Simulation summary

Rb2TcCl6 [I4/mmm] | r2SCAN+rVV10 | volume: 26.6 Å³/atom
Zr12Co6In [Im-3] | r²SCAN | volume: 19.2 Å³/atom
InSn3Te4 [P4/mmm] | r2SCAN+rVV10 | volume: 31.2 Å³/atom
Ba2MnZrS5 [Cmc21] | r2SCAN+rVV10 | volume: 25.0 Å³/atom
C11H9ClN4O4 [P-1] | r2SCAN+rVV10 | volume: 10.0 Å³/atom
Y8Si5As [I-4] | r²SCAN | volume: 24.1 Å³/atom
BaMgBi2 [I4/mmm] | r2SCAN+rVV10 | volume: 34.0 Å³/atom
La2Y5 [C2/c] | r²SCAN | volume: 35.2 Å³/atom
Sr2ZnF6 [P21/c] | r²SCAN | volume: 14.8 Å³/atom
scheelite-type potassium pertechnetate [I41/a] | r²SCAN | volume: 16.8 Å³/atom; vs lab value: volume = 16.99 Å³/atom (diffraction)
CuPH2Se4 [P1] | r²SCAN | volume: 21.0 Å³/atom
Ba3In2Te6 [C2/c] | r2SCAN+rVV10 | volume: 38.6 Å³/atom
Y2ZnAl3 [P63/mmc] | r²SCAN | volume: 19.9 Å³/atom
RbTlZnBr4 [P21/m] | r2SCAN+rVV10 | volume: 32.8 Å³/atom
Ra3Co(CN)3 [P63/m] | r²SCAN | volume: 22.1 Å³/atom
CsRbGd2S4 [P-6m2] | r2SCAN+rVV10 | volume: 28.4 Å³/atom